Calculated properties

Compound & Space group & System & Functional & Remark & Result & experimental value \\
\hline
Cl6GeNa2Zn & R3 & - & PET-OMAD-S (machine-learned potential) & - & elastic stiffness constant C44 5.93 GPa; Hill-averaged Poisson ratio 0.313; v_L (polycrystal) 2.967 km/s; S-wave velocity of the polycrystalline material 1.548 km/s; θ_D^el 174.7 K & - \\
Ba2AlO3Br & P4/nmm & - & DFT (PBEsol) & - & θ_D^el 277.1 K & - \\
Mo2W & Fmmm & - & rev-vdW-DF2 & - & density of states N(E) averaged over approximately E_F ± 0.4 eV 0.608 states/eV per atom & - \\
CoRu7 & Fm-3m & - & DFT (PBEsol) & - & Hill-averaged Poisson ratio 0.236; v_L (polycrystal) 7.111 km/s; S-wave velocity of the polycrystalline material 4.182 km/s; θ_D^el 586.8 K & - \\
PbB2Se2S2 & C2 & - & r2SCAN meta-GGA & - & atomic volume 20.9 Å³ per atom & - \\
CrB-type nickel monoboride & - & -1.5% uniaxial strain along [010] & DFT (PBEsol) & - & atomic volume 7.8 Å³ per atom & unstrained NiB (Cmcm): volume = 8.02 Å³/atom (diffraction) \\
Ni3Ti2 & C2/m & - & MACE-MPA-0 (machine-learned potential) & - & atomic volume 12.8 Å³ per atom & - \\
WRhCu4 & F-43m & - & HSE06 hybrid DFT & - & atomic volume 12.4 Å³ per atom & - \\
In4PSb3 & R3m & - & PET-OMAD-S (machine-learned potential) & - & minimum optical phonon frequency ω_min at the Γ point (imaginary modes negative) 29.85 1/cm & - \\
AsNb5Sb5Ta & Imm2 & - & MACE-MPA-0 (machine-learned potential) & - & bulk modulus 152 GPa & - \\
barium hexafluorostannate & Fm-3m & -1.6% biaxial strain in the (001) plane & r2SCAN meta-GGA & without LO-TO splitting & highest optical phonon frequency at Γ 622 1/cm & - \\
Br3I2NbRb2Se & Fmm2 & - & DFT (PBEsol) & without LO-TO splitting & highest optical phonon frequency at Γ 337 1/cm & - \\
Ba3BeN2S & P4/mmm & - & LAK & - & atomic volume 25.1 Å³ per atom & - \\
WNb & P42/mmc & - & DFT (PBEsol) & - & density of states N(E) averaged over approximately E_F ± 0.2 eV 0.941 states/eV per atom & - \\
AuBa2Ca & P4/mmm & - & r²SCAN+SOC & - & atomic volume 42.5 Å³ per atom & - \\
Ga3B2P3Sb2 & R3m & -0.5% biaxial strain in the (0001) plane & PET-OMAD-S (machine-learned potential) & without LO-TO splitting & highest optical phonon frequency at Γ 691 1/cm & - \\
As2In4NP & R3m & - & HSE06 hybrid DFT & - & formation enthalpy -0.06 eV/atom & - \\
In4Ni2Y & I4/mmm & - & HSE06 hybrid DFT & - & minimum optical phonon frequency ω_min at the Γ point (imaginary modes negative) 26.79 1/cm & - \\
CdCsNaO2 & C2/m & - & DFT-LDA & - & atomic volume 18.5 Å³ per atom & - \\
Al4Se2SiSn & I-4 & - & DFT-LDA & - & calculated min. direct gap 1.058 eV & - \\
C15 Co2La & Fd-3m & - & vdW-DF-C09 & without LO-TO splitting & highest optical phonon frequency at Γ 253 1/cm & - \\
tantalum nitride & Pm-3m & - & HSE06 hybrid DFT & - & atomic volume 12.5 Å³ per atom & TaN (P6/mmm): volume = 11.28 Å³/atom (diffraction) \\
lithium hafnium chloride & R-3 & - & r²SCAN+D3(BJ) & without LO-TO splitting & highest optical phonon frequency at Γ 332 1/cm & - \\
AlCaNi3Zn & P2/m & -1% uniaxial strain along [100] & BEEF-vdW & - & density of states N(E) averaged over approximately E_F ± 0.2 eV 0.561 states/eV per atom; total energy per atom referenced to zero strain 0.592 meV atom⁻¹; axial stress under uniaxial loading (tensile positive) -1.238 GPa & - \\